{"compound": "Mn2CoAl", "space_group": "F-43m", "system": "+1% uniaxial strain along [001], other dimensions held", "method": "MACE-MPA-0 (machine-learned potential)", "remark": "without LO-TO splitting", "maximum zone-center phonon frequency (no LO-TO splitting) [cm-1]": 272}
{"compound": "Nb3Mo5", "space_group": "Amm2", "method": "PBEsol", "remark": "without LO-TO splitting", "maximum zone-center phonon frequency (no LO-TO splitting) [cm-1]": 265}
{"compound": "tetragonal Mn₃CoSn₈", "space_group": "P422", "method": "MACE-MPA-0 (machine-learned potential)", "remark": "without LO-TO splitting", "maximum zone-center phonon frequency (no LO-TO splitting) [cm-1]": 176}
{"compound": "tetragonal Ti₂SiC", "space_group": "P4/mmm", "system": "[100] axis strained uniaxially by -1%", "method": "SevenNet-l3i5 (machine-learned potential)", "remark": "without LO-TO splitting", "maximum zone-center phonon frequency (no LO-TO splitting) [cm-1]": 527}
{"compound": "orthorhombic Cs₂AuBr", "space_group": "Cmcm", "method": "PET-MAD-S 1.6 (machine-learned potential)", "remark": "without LO-TO splitting", "maximum zone-center phonon frequency (no LO-TO splitting) [cm-1]": 93}
{"compound": "orthorhombic HgZn₂SeTe₂", "space_group": "Imm2", "method": "PET-OMAD-S+D3(BJ) (machine-learned potential)", "remark": "without LO-TO splitting", "maximum zone-center phonon frequency (no LO-TO splitting) [cm-1]": 231}
{"compound": "In3GaS4", "space_group": "Cmcm", "method": "SevenNet-0 (machine-learned potential)", "remark": "without LO-TO splitting", "maximum zone-center phonon frequency (no LO-TO splitting) [cm-1]": 326}
{"compound": "K2NiF4-type Rb2ZnF4", "space_group": "I4/mmm", "method": "r2SCAN", "remark": "without LO-TO splitting", "maximum zone-center phonon frequency (no LO-TO splitting) [cm-1]": 370}
{"compound": "Ag4TiTe4", "space_group": "I-42m", "system": "-4.5% biaxial strain in the (110) plane", "method": "r2SCAN", "remark": "without LO-TO splitting", "maximum zone-center phonon frequency (no LO-TO splitting) [cm-1]": 273}
{"compound": "trigonal Pb₂GeSe₂Te", "space_group": "P3m1", "method": "PBEsol", "remark": "without LO-TO splitting", "maximum zone-center phonon frequency (no LO-TO splitting) [cm-1]": 162}
{"compound": "orthorhombic Pb₂STe", "space_group": "Pmn2₁", "method": "rVV10", "remark": "without LO-TO splitting", "maximum zone-center phonon frequency (no LO-TO splitting) [cm-1]": 173}
{"compound": "monoclinic Ga₂Al₄N₃As₃", "space_group": "Cm", "system": "[100] axis strained uniaxially by +1.6%", "method": "PET-MAD-S 1.6 (machine-learned potential)", "remark": "doubtful: this method may have relaxed the cell to another structure than the given one; without LO-TO splitting", "maximum zone-center phonon frequency (no LO-TO splitting) [cm-1]": 724}
{"compound": "tetragonal MgHgSe₂", "space_group": "I4̄2d", "method": "r2SCAN", "remark": "without LO-TO splitting", "maximum zone-center phonon frequency (no LO-TO splitting) [cm-1]": 288}
{"compound": "Hg4SSe2Te", "space_group": "R3m", "method": "Stillinger-Weber (force field)", "remark": "without LO-TO splitting", "maximum zone-center phonon frequency (no LO-TO splitting) [cm-1]": 330}
{"compound": "rhombohedral In₄Se₃S", "space_group": "R3m", "system": "(0001) biaxial strain, ε∥ = +2%, ε⊥ = 0", "method": "rVV10", "remark": "without LO-TO splitting", "maximum zone-center phonon frequency (no LO-TO splitting) [cm-1]": 232}
{"compound": "AlAs", "system": "under 6 GPa", "method": "LDA", "remark": "without LO-TO splitting", "maximum zone-center phonon frequency (no LO-TO splitting) [cm-1]": 390, "measured": "AlAs (zinc blende, F-43m) at ambient pressure: highest zone-centre phonon = 363 cm⁻¹ (Raman)"}